First-principles data

Task: estimate the PBEsol result for the (11-20) surface plane of ordered In0.5Ga0.5Sb [P3m1, No. 156] (4.5 Å film).
Answer: electron affinity 3.81 eV

Task: estimate the PBEsol result for a neutral Mo vacancy in a sheet of WMoSe4 (36-atom cell).
Answer: electron affinity 4.89 eV

Q: What does PBEsol give for the (11-20) surface of InGa2AsSb2 [P3m1] (4.3 Å film)?
A: The electron affinity is 3.82 eV.

Task: estimate the revPBE+D3(BJ) result for the (010) surface plane of In4AlP3Sb2 [Cm, No. 8] (8.5 Å film).
Answer: electron affinity 3.74 eV

Q: What does PBE give for the (010) surface plane of diaspore (HAlO2) (7.1 Å film)?
A: The electron affinity is 2.59 eV.

Task: estimate the HSE06 result for the point defect V_Mo^{0} in a sheet of MoS2 (36-atom cell).
Answer: electron affinity 5.53 eV

Q: What does PBE0@PBE give for the (010) surface plane of ordered Mg0.25Cd0.75O [Amm2, No. 38] (13.0 Å film)?
A: The electron affinity is 4.78 eV.

Q: What does PBE give for the (100) surface plane of Li3PS2Se2 [P-421m, No. 113] (15.4 Å film)?
A: The electron affinity is 4.06 eV.

Q: What does HSE06 give for a two-dimensional crystal of ordered Bi2Te1.5Se1.5?
A: The electron affinity is 4.70 eV.

Q: What does LDA give for a sheet of α-GeSe [Pnma] (3 layers)?
A: The electron affinity is 3.91 eV.
Measurements on GeSe (Pnma) find an electron affinity of 4.27 eV (ionisation energy less the band gap).

Q: What does r²SCAN give for the (010) surface plane of AgCuS [Cmcm, No. 63] (10.1 Å film)?
A: The electron affinity is 4.36 eV.

Q: What does PBE give for the (100) surface plane of HfSnO4 [Cmmm, No. 65] (6.8 Å film)?
A: The electron affinity is 5.96 eV.